rhombohedral ZnInAlS₄ in R3m; r²SCAN+rVV10; ν of the most intense IR absorption: 403 cm^-1; IR intensity of the strongest mode: 761 km/mol per formula unit; total IR intensity per unit volume: 20.11 km/mol per Å³; relative contribution of the strongest band to the total infrared intensity: 26 %; highest Γ-point phonon frequency without LO–TO splitting: 472 cm^-1
trigonal Pb₂Bi₂Se₅ in P3̄m1; r²SCAN+rVV10; ν of the most intense IR absorption: 65 cm^-1; IR intensity of the strongest mode: 3621 km/mol per formula unit; total IR intensity per unit volume: 17.79 km/mol per Å³; relative contribution of the strongest band to the total infrared intensity: 78 %; highest Γ-point phonon frequency without LO–TO splitting: 174 cm^-1
cubic double perovskite barium magnesium tungstate; DFT (r2SCAN); ν of the most intense IR absorption: 287 cm^-1; IR intensity of the strongest mode: 5945 km/mol per formula unit; total IR intensity per unit volume: 72.09 km/mol per Å³; relative contribution of the strongest band to the total infrared intensity: 62 %; highest Γ-point phonon frequency without LO–TO splitting: 810 cm^-1; vs lab value: highest zone-centre phonon = 817 cm⁻¹ (ordered perovskite, nu1 mode of WO6 octahedron, Raman)
popovite (Cu₅O₂(AsO₄)₂); r²SCAN+U (remark: with a line 82% as strong at 819 cm⁻¹); ν of the most intense IR absorption: 746 cm^-1
LiNiMnO4 in Imma; r²SCAN+U; ν of the most intense IR absorption: 455 cm^-1; IR intensity of the strongest mode: 1868 km/mol per formula unit; total IR intensity per unit volume: 72.88 km/mol per Å³; relative contribution of the strongest band to the total infrared intensity: 38 %; highest Γ-point phonon frequency without LO–TO splitting: 662 cm^-1
tetragonal CuZn₂AlSe₄ in I4̄2m; DFT (r2SCAN); ν of the most intense IR absorption: 350 cm^-1; IR intensity of the strongest mode: 628 km/mol per formula unit; total IR intensity per unit volume: 9.29 km/mol per Å³; relative contribution of the strongest band to the total infrared intensity: 38 %; highest Γ-point phonon frequency without LO–TO splitting: 350 cm^-1
rhombohedral tricalcium uranate in R3̄; DFT (r2SCAN); ν of the most intense IR absorption: 508 cm^-1; IR intensity of the strongest mode: 2573 km/mol per formula unit; total IR intensity per unit volume: 49.60 km/mol per Å³; relative contribution of the strongest band to the total infrared intensity: 34 %; highest Γ-point phonon frequency without LO–TO splitting: 728 cm^-1
rhombohedral MgCrF₆ in R3̄; r²SCAN+U; ν of the most intense IR absorption: 598 cm^-1; IR intensity of the strongest mode: 1380 km/mol per formula unit; total IR intensity per unit volume: 33.80 km/mol per Å³; relative contribution of the strongest band to the total infrared intensity: 43 %; highest Γ-point phonon frequency without LO–TO splitting: 654 cm^-1
double perovskite strontium copper tellurate; r²SCAN+U (remark: with a line 82% as strong at 366 cm⁻¹); ν of the most intense IR absorption: 649 cm^-1
delafossite copper(I) ferrite; r²SCAN+U; ν of the most intense IR absorption: 345 cm^-1; IR intensity of the strongest mode: 1986 km/mol per formula unit; total IR intensity per unit volume: 57.35 km/mol per Å³; relative contribution of the strongest band to the total infrared intensity: 76 %; highest Γ-point phonon frequency without LO–TO splitting: 684 cm^-1; vs lab value: highest zone-centre phonon = 692 cm⁻¹ (delafossite 3R rhombohedral, single crystal, 300 K, polarized micro-Raman)
monoclinic MnTiO₄ in P2₁/c; r²SCAN+U; ν of the most intense IR absorption: 372 cm^-1; IR intensity of the strongest mode: 1933 km/mol per formula unit; total IR intensity per unit volume: 200.43 km/mol per Å³; relative contribution of the strongest band to the total infrared intensity: 16 %; highest Γ-point phonon frequency without LO–TO splitting: 797 cm^-1
Ag2Al2Te3Se in C2; r²SCAN+rVV10 (remark: with a line 81% as strong at 288 cm⁻¹); ν of the most intense IR absorption: 327 cm^-1
orthorhombic CuMnVO₄ in Cmcm; DFT (r2SCAN) (remark: with a line 98% as strong at 785 cm⁻¹); ν of the most intense IR absorption: 674 cm^-1